We ran r2SCAN+rVV10 on Cu$_{2}$Rh (P$\bar{3}$m1, No. 164) and found that its volume is 12 Å³/atom. We ran r²SCAN on Cu$_{5}$Mg (R32, No. 155) and found that its volume is 12 Å³/atom. We ran r²SCAN on CuGa$_{3}$Zr$_{2}$ (Cm, No. 8) and found that its volume is 17 Å³/atom. We ran r²SCAN on Al$_{3}$LaPt (I4mm, No. 107) and found that its volume is 20 Å³/atom. We ran HSE06 on BiLuO$_{4}$ (P4/nbm, No. 125) and found that its volume is 13 Å³/atom. As measured, K2TeS3 (P21/c) has a volume of 31.75 Å³/atom (293 K, diffraction). We ran r²SCAN on potassium thiotellurite (K$_{2}$TeS$_{3}$) (P2$_{1}$/c, No. 14) and found that its volume is 32 Å³/atom. When Fe2Ni9Cu (P4/mmm) is calculated with r²SCAN, the volume is 11 Å³/atom. When Mg$_{2}$O$_{24}$S$_{6}$SnZr (R3, No. 146) is calculated with r2SCANh, the volume is 14 Å³/atom. When Cu$_{2}$GeS$_{2}$Te (Cc, No. 9) is calculated with HSE06, the volume is 21 Å³/atom. We ran HSE06+D3 on Ag$_{2}$GaInSe$_{4}$ (I$\bar{4}$, No. 82) and found that its volume is 25 Å³/atom. We ran PBEsol on chromium tetraphosphide (CrP$_{4}$) (C2/c, No. 15) and found that its volume is 14 Å³/atom. We ran r²SCAN on La2Au12Ga7 (P-6) and found that its volume is 19 Å³/atom. When FeBe3Cd4Sn8P16 (I-4) is calculated with r²SCAN, the volume is 23 Å³/atom. We ran r²SCAN on Fe$_{8}$Ga (R$\bar{3}$, No. 148) and found that its volume is 12 Å³/atom. When digallium pentatelluride (Ga$_{2}$Te$_{5}$) (C2/m, No. 12) is calculated with r2SCAN+rVV10, the volume is 32 Å³/atom. When Cs2HgIBr3 (P21/m) is calculated with HSEsol, the volume is 43 Å³/atom. When CInTa$_{2}$ (P6$_{3}$/mmc, No. 194) is calculated with r²SCAN, the volume is 16 Å³/atom. We ran r2SCANh on Mg$_{16}$O$_{48}$RuSn$_{15}$ (R3, No. 146) and found that its volume is 11 Å³/atom. When ScRu2Si (Fm-3m) is calculated with r²SCAN, the volume is 14 Å³/atom. When AuCs$_{2}$K$_{2}$ (P4/mmm, No. 123) is calculated with r²SCAN, the volume is 71 Å³/atom. When IInS$_{4}$Sb$_{2}$ (C2/m, No. 12) is calculated with r²SCAN, the volume is 27 Å³/atom. When ScCu3Al2 (P63/mmc) is calculated with r²SCAN, the volume is 14 Å³/atom. We ran r2SCANh on CdAs2 (I4122) and found that its volume is 25 Å³/atom. We ran r2SCAN+rVV10 on BLaMgNi$_{3}$ (P6/mmm, No. 191) and found that its volume is 14 Å³/atom.